Calculated properties

formula & symmetry & functional & cell volume per atom [Å^3/atom] & measured \\
\hline
LiSr$_2$Si$_3$ & Fddd, orthorhombic & r2SCAN & 24.0 & - \\
LaIr2Ga2 & I4/mmm & r2SCAN & 18.8 & - \\
UTeF & P$\bar{6}$m2, hexagonal & r2SCAN & 23.4 & - \\
Sc$_2$HfAl$_3$ & Imma, orthorhombic & r2SCAN & 19.0 & - \\
La$_2$IrSi$_3$ & P6/mmm, hexagonal & r2SCAN & 21.7 & - \\
Ni$_5$Pt$_6$Zn & Immm, orthorhombic & r2SCAN & 13.3 & - \\
AcSeCl & Pnma & r2SCAN+rVV10 & 27.3 & - \\
Hf4Te5S & C2/m & r2SCAN+rVV10 & 25.6 & - \\
AgNiTc2O8 & C2/m & r2SCAN+U & 14.5 & - \\
ScPtSi$_3$ & Cmmm, orthorhombic & r2SCAN & 16.9 & - \\
NiPd$_6$Au$_2$ & C2/m, monoclinic & r2SCAN & 15.2 & - \\
C$_7$H$_5$N$_3$S$_2$ & P2$_1$/c, monoclinic & r2SCAN+rVV10 & 11.6 & - \\
Fe$_4$GaGe$_3$ & R3, rhombohedral & r2SCAN & 13.0 & - \\
Mn2Ni9Ir & P4/mmm & r2SCAN & 11.4 & - \\
Rb$_2$EuNb$_2$O$_7$ & I4/mmm, tetragonal & r2SCAN & 15.0 & - \\
L21 InCu$_2$Nd & - & r2SCAN & 19.1 & volume 19.19 Å³/atom (diffraction) \\
K$_2$CuF$_4$ & I4/mmm, tetragonal & r2SCAN+U & 15.4 & volume 15.64 Å³/atom (diffraction) \\
Mn$_2$FeGaN & C2/m, monoclinic & r2SCAN & 12.0 & - \\
Ca$_2$PdP$_2$ & C2/m, monoclinic & r2SCAN & 20.4 & - \\
SrBiPtO$_6$ & P312, trigonal & r2SCAN & 15.1 & - \\
Sr$_2$La$_4$P$_3$O$_2$ & I4/mmm, tetragonal & r2SCAN+rVV10 & 24.9 & - \\
ScHf$_5$N$_4$ & C2/m, monoclinic & r2SCAN & 13.9 & - \\
CoPd6Ag & P4/mmm & r2SCAN & 14.9 & - \\
YRhGa$_4$Al & P4/mmm, tetragonal & r2SCAN & 17.9 & - \\
K$_2$LaAcS$_4$ & P2/m, monoclinic & r2SCAN+rVV10 & 29.7 & - \\
Ba$_4$Sb$_2$O$_9$ & P6$_3$/mmc, hexagonal & r2SCAN & 17.6 & - \\
Sc$_6$NiCu & I4/mmm, tetragonal & r2SCAN & 20.8 & - \\
Fe8Sn2B3 & Pmmn & r2SCAN & 11.6 & - \\
La$_2$Pd$_3$AuSb$_4$ & P$\bar{4}$m2, tetragonal & r2SCAN & 23.4 & - \\
Sr$_3$Lu$_2$O$_5$Br$_2$ & I4/mmm, tetragonal & r2SCAN & 19.1 & - \\
La$_4$CN & P2/m, monoclinic & r2SCAN+rVV10 & 26.5 & - \\
Na$_3$TmSc$_2$Se$_6$ & C2/m, monoclinic & r2SCAN & 23.6 & - \\